Formula & Space group & Case & Functional & Remark & Result & observed \\
\hline
InGa2As3 & Imm2 & at 1 GPa & PBEsol & - & bulk modulus K 69 GPa & - \\
monoclinic GaN$_{2}$OP & Cm, No. 8 & -3% equibiaxial strain in (001) & SevenNet-0 (machine-learned potential) & - & strain-induced change in total energy 22.47 meV atom⁻¹; average in-plane stress (tensile positive) -10.15 GPa & - \\
orthorhombic AlGaNSb & Pmm2, No. 25 & - & PBE & - & D(E) averaged from about 0.2 eV below to about 0.2 eV above E$_{F}$ 0.309 states/eV per atom; average electron speed at the Fermi level 7.212 10⁵ m/s & - \\
monoclinic Bi$_{2}$Ni & C2/m, No. 12 & -2.4% equibiaxial strain in (001) & PBE & - & cell length a 12.75 angstrom; unit cell dimension b 4.006 angstrom; c-axis length 5.669 angstrom; density 11.11 g/cm^3; ⟨d$_{NN}$⟩ 2.683 angstrom; minimum distance from Ni to its nearest neighbors 2.605 angstrom & - \\
orthorhombic BiF$_{3}$ & - & - & PBE & - & average volume per atom 14.8 Å³/atom & BiF3 (Fm-3m): volume = 12.09 Å³/atom (295 K, diffraction) \\
cubic Ba$_{6}$FIn$_{2}$N & Fm-3m, No. 225 & -3.6% [001] uniaxial strain, lateral dimensions fixed & PBEsol & - & ⟨d$_{NN}$⟩ 2.878 angstrom; minimum distance from Ba to its nearest neighbors 2.601 angstrom; first-shell Ba bond distance (max.) 2.842 angstrom & - \\
hexagonal ordered Sn$_{0.5}$Ge$_{0.5}$ & P6$_{3}$mc, No. 186 & +2.4% [0001] uniaxial strain & GFN1-xTB (tight binding) & - & lowest zone-center optical phonon frequency (negative if imaginary) 32.25 cm^-1 & - \\
ScPS4 & I-4 & - & PBE & - & direction-averaged hole mass m$_{h}$ (harmonic mean) 1.802 mₑ; elastic stiffness constant C$_{11}$ 22.77 GPa; elastic stiffness constant C$_{12}$ 8.67 GPa; elastic stiffness constant C$_{13}$ 8.24 GPa; elastic stiffness constant C$_{33}$ 11.04 GPa & - \\
monoclinic CuITe$_{2}$ & P2$_{1}$/c, No. 14 & +4.5% [001]/[010] shear strain & HSE06 & - & calculated band gap 1.45 eV & unstrained CuITe2 (P21/c): optical gap = 1.2 eV (single crystal, 298 K, spectral reflectance) \\
PtS$_{4}$Sn & - & two-dimensional (2D) nanosheet, uniaxially strained by +2% along a shortest lattice vector & BLYP & - & CBM effective mass 0.61 mₑ & - \\
monoclinic GeN$_{2}$OSi & Cc, No. 9 & +1% equibiaxial strain in (001) & PBEsol & - & strain-induced change in total energy 1.910 meV atom⁻¹; average in-plane stress (tensile positive) 2.488 GPa & - \\
orthorhombic O$_{6}$Pb$_{2}$TiZr & Pmm2, No. 25 & - & PBEsol & - & calculated band gap 2.31 eV & - \\
CuPt-ordered InP$_{0.5}$As$_{0.5}$ & - & +2% biaxial strain in (0001), no Poisson relaxation & PBEsol & - & ⟨d$_{NN}$⟩ 2.595 angstrom; minimum distance from In to its nearest neighbors 2.565 angstrom; first-shell In bond distance (max.) 2.650 angstrom & - \\
NaCl-type AsIn & - & - & LDA & - & average volume per atom 22.1 Å³/atom & AsIn (F-43m): volume = 27.79 Å³/atom (diffraction) \\
trigonal ordered Ge$_{0.75}$Si$_{0.25}$ & P3m1, No. 156 & - & GFN1-xTB (tight binding) & without LO-TO splitting & top zone-centre optical mode 323 cm^-1 & - \\
B3 AlP & - & +2.4% equibiaxial strain in (110) & GW (G0W0 from PBE) & - & calculated band gap 2.24 eV & unstrained AlP (F-43m): band gap = 2.45 eV (300 K, indirect) \\